crystal, space group, system, observed, functional, remark, net magnetization [μ_B/atom]
CuCo3, R-3m, "(11-20) slab, 6.1 Å film", -, HISS, "doubtful: the cells may be in different spin or electronic states, so their differences needn't come from the stated change", 1.48
VSCl, C2/m, "sheet, 2 layers", -, r²SCAN+D3(BJ), -, 0.67
Ni2Co3Rh, Pm, -, -, DFT (PBEsol), doubtful: it relaxed to a cell whose proportions differ from the given one's by over 8%, 1.19
Mn2GeI6, P-31m, -, -, rVV10, not the ground state, 1.11
Co2Ni7, -, "(11-20) film, about 8 Å thick ({211} on the underlying cubic axes), with Cu for the outermost Ni", -, optB88-vdW, -, 0.73
Ni8Pt2Fe5Mn, P1, -, -, HSE06 hybrid DFT, -, 1.61
Mn5VNb4, P4/mmm, "(110) slab, 8.5 Å film", -, DFT (PBEsol), doubtful, 0.25
IrCo, P-3m1, -, -, r2SCAN meta-GGA, -, 0.98
V2CuF12, P-1, "sheet, 2 layers", -, HSE06+D3(BJ), -, 0.07
AlCo3Mn2, Cmmm, "(010) slab, 11.9 Å film", -, HSE06 hybrid DFT, -, 1.86
La3Fe2B2N3, I4/mmm, "(100) surface, 7.3 Å film", -, r²SCAN+rVV10, -, 0.40
half-Heusler BiPdHo, -, "(110) slab, 4.7 Å film", -, r2SCAN meta-GGA, -, 1.27
CuScYS2Te2O14, P1, -, -, B3LYP, -, 0.05
Pt3VS3Se5, Cm, "sheet, 2 layers", -, DFT (PBEsol), -, 0.08
rhombohedral MnCoLa2O6, -, "(11-20) slab, 5.5 Å film", -, DFT (PBEsol), -, 0.62
L12 Co3Ti, Pm-3m, -, -, r2SCAN meta-GGA, doubtful, 0.70
CuBa2P2O8, C2/m, "(001) slab, 19.8 Å film", -, DFT (PBEsol), not the ground state, 0.08
MnTiSe4, C2/m, "sheet, 1 layer", -, rev-vdW-DF2, -, 0.42
Ru3MnNbTa, I4/mmm, -, -, PBEsol+SOC, -, 0.73
La3NdTe4Cl4, I4mm, -, -, HSE06 hybrid DFT, -, 0.25
CoRu2, P-6m2, "(11-20) slab, 6.6 Å film", -, BLYP, -, 0.58
FeNaO6I, P312, "(11-20) slab, 5.0 Å film", -, r²SCAN+rVV10, -, 0.44
VRuCoGa, F-43m, -, "VRuCoGa (alloy, Pm-3m): saturation moment per atom 0.21 μB (5 K, VSM magnetisation isotherm up to 40 kOe)", WC, -, 0.25
Sn3Ni2, -, "(0001) film, about 11 Å thick, with Co for the outermost Ni", -, DFT (PBEsol), doubtful, 0.13
CoIr4, I4/m, -, -, DFT (PBEsol), -, 0.28
SnNiMn, P63/mmc, "(10-10) slab, 11.2 Å film", -, DFT-LDA, -, 1.28
Al2MnGe, Cmcm, "(001) slab, 7.9 Å film", -, DFT-LDA, -, 0.10
Os2Ba6N6O, R-3, -, -, DFT-LDA, -, 0.00
Al2Ga2Mn3, -, "(100) film, about 8 Å thick (on the ordered crystal's own axes), with Sn for the outermost Al", -, r2SCAN meta-GGA, -, 1.34
Mn3Sr2As2O2, I4/mmm, -, -, r2SCAN meta-GGA, -, 1.53
CuNi2Co2, -, "(10-10) film, about 8 Å thick (on the ordered crystal's own axes), with Pd for the outermost Ni", -, DFT (PBEsol), -, 0.89
ZrTi4Co, P4/mmm, -, -, HSE06 hybrid DFT, -, 0.07